Simulation summary

According to DFT-PBEsol, BaMgTe₄ (P2₁/c, No. 14) has a shear modulus (Hill average) of 10.78 GPa and a Young's modulus (Hill average) of 28.98 GPa.
According to DFT-PBE, a two-dimensional crystal of HfMoSe₄ (at the lattice parameters of VMoSe₄) has a density of states within about 0.2 eV of the Fermi level of 0.529 states/eV per atom.
According to BLYP, LiScF₄ (R3̄m, No. 166) (pressure: 3 GPa) has a volume of 11.2 Å³ per atom.
Experiment gives Sb (R-3m) a volume of 30.20 Å³/atom (diffraction). According to DFT-r2SCAN, bcc Sb has a volume of 26.8 Å³ per atom.
According to DFT-r2SCAN, GaAl₄As₅ (Cm, No. 8) has a formation energy of -0.60 eV per atom.
According to GFN1-xTB (tight binding), SnSi₃ (P3m1, No. 156) (under uniaxial strain of +3.6% in the [11̄00] direction) has a volume of 24.5 Å³ per atom.
At the DFT-PBE level, Co5Cu (P-3m1) shows a formation energy of 0.05 eV per atom.
Experiment gives unstrained InSe (rhombohedral, R3m) a = 4 Å (X-ray diffraction) and a density of 5.59 g/cm³. According to PBE+D3(BJ), 3R-InSe (under uniaxial strain of -0.8% in the [112̄0] direction) has a lattice constant a of 4.036 Å, a lattice constant c of 24.95 Å, a density of 5.513 g/cm³, a mean distance to the nearest neighbour of 2.657 Å, a shortest distance from In to its first shell of neighbours of 2.656 Å and a longest distance from In to its first shell of neighbours of 2.793 Å.
At the revPBE+D3(BJ) level, 4H-ZnS (-3% (0001) biaxial strain) shows an energy relative to the unstrained cell of 18.91 meV/atom.
According to HSE06@PBE, a two-dimensional crystal of In₆TeS₅ (-1.5% uniaxial strain along the shortest lattice vector) has a computed band gap of 2.80 eV.
According to PET-OMAD-S (machine-learned potential), a sheet of SnSe2 (+1.5% biaxial strain in its plane) (remark: without LO-TO splitting) has a highest zone-center phonon of 249 cm⁻¹.
Experiment gives C (hexagonal diamond (lonsdaleite, 2H), P63/mmc) a density of 3.52 g/cm³ (theoretical density from lattice constants). At the DFT-PBEsol level, 4H diamond (C) (P63/mmc) shows a lattice constant a of 2.507 Å, a lattice constant c of 8.271 Å, a density of 3.543 g/cm³, a mean distance to the nearest neighbour of 1.537 Å, a shortest distance from C to its first shell of neighbours of 1.537 Å and a longest distance from C to its first shell of neighbours of 1.562 Å.
At the MACE-MPA-0 (machine-learned potential) level, WCu (R3̄m, No. 166) shows a volume of 14.3 Å³ per atom.
At the DFT-r2SCAN level, CrNbO₄ (Cmmm, No. 65) (ferromagnetic (001) sheets with alternating magnetization) (remark: doubtful: it includes the strain energy of another functional's geometry) shows an energy relative to the ferromagnetic start of -7.18 meV per Cr atom.
At the PBE+D3(BJ) level, Hf₄Se₃S₅ (Cm, No. 8) (Cm ordered phase, 58% dissimilar pairs) shows a computed smallest direct gap of 0.674 eV.
According to DFT-PBEsol, NbWV₂O₈ (P2/m, No. 10) (under uniaxial strain of +1.5% in the [100] direction) has a magnetic moment of 0.33 μB per atom.
According to rev-vdW-DF2, InSn (Cmme, No. 67) (pressure: 0.5 GPa) has a volume of 28.3 Å³ per atom.
At the MACE-MPA-0 (machine-learned potential) level, HfTiV₂O₈ (Cm, No. 8) shows a lowest optical phonon at the zone centre (negative if imaginary) of 70.45 cm⁻¹.
At the PET-OMAD-S (machine-learned potential) level, InGaPSb (I4̄m2, No. 119) shows a volume of 26.8 Å³ per atom.
At the DFT (LDA) level, Si (Ia-3) (+1.5% biaxial strain in the (001) plane) shows an energy relative to the unstrained cell of 4.484 meV/atom and a mean in-plane stress, positive in tension of 2.847 GPa.
According to DFT-r2SCAN, AuCu₅Sn₄Bi₂ (Cm, No. 8) (-2.25% (001) biaxial strain) has a density of states within about 0.4 eV of the Fermi level of 0.361 states/eV per atom and a mean in-plane stress, positive in tension of -3.567 GPa.
At the DFT-PBE level, Sr2RuPbO6 (I4/m) shows a magnetic moment of 0.24 μB per atom.
According to PBE+D3(BJ), KSr₂AsBr₂ (P6̄m2, No. 187) has an electron effective mass of 0.24 electron masses.
At the DFT (LDA) level, Cd2SnGeO6 (R3) (remark: doubtful: the result may have an error that comes from the set-up or the analysis) shows a mean distance from the Cd site to its first shell of neighbours of 2.250 Å.
At the GFN1-xTB (tight binding) level, Bi₃SbTe₆ (Cm, No. 8) (-1% (100) biaxial strain) shows an energy relative to the unstrained cell of 1.136 meV/atom and a mean in-plane stress, positive in tension of -0.602 GPa.
At the SevenNet-0 (machine-learned potential) level, Sn2GeSeTe2 (P3m1) shows a volume of 30.2 Å³ per atom.
According to DFT-PBEsol, TlGaSeTe (Fmmm, No. 69) (remark: doubtful: the gap is so narrow that the bands may be inverted) has an electron effective mass of 0.48 electron masses.
According to DFT-PBE, Mg₈S₇Se (P3m1, No. 156) (under uniaxial strain of +0.5% in the [0001] direction) has a hole mass (harmonic mean over directions) of 0.677 m_e.
In experiments on unstrained GaP (F-43m), the highest zone-centre phonon is 364.2 cm⁻¹ (far-infrared ellipsometry). According to GFN1-xTB (tight binding), cubic GaP (+0.8% (001) biaxial strain) (remark: without LO-TO splitting) has a highest zone-center phonon of 297 cm⁻¹.
At the DFT (LDA) level, CuSnAl₂S₅ (P3m1, No. 156) (pressure: 2 GPa) shows a computed band gap of 0.00 eV.
According to DFT-PBEsol, Cd₄Hg₄S₇Se (Pm, No. 6) has a lattice constant a of 6.795 Å, a lattice constant b of 4.170 Å, a lattice constant c of 14.43 Å, a density of 6.317 g/cm³, a mean distance to the nearest neighbour of 2.540 Å and a β of the conventional cell of 90.02 °.
At the SevenNet-0 (machine-learned potential) level, CaAgGaSb2 (P3m1) (-1% biaxial strain in the (10-10) plane) shows an energy relative to the unstrained cell of 0.636 meV/atom and a mean in-plane stress, positive in tension of -0.376 GPa.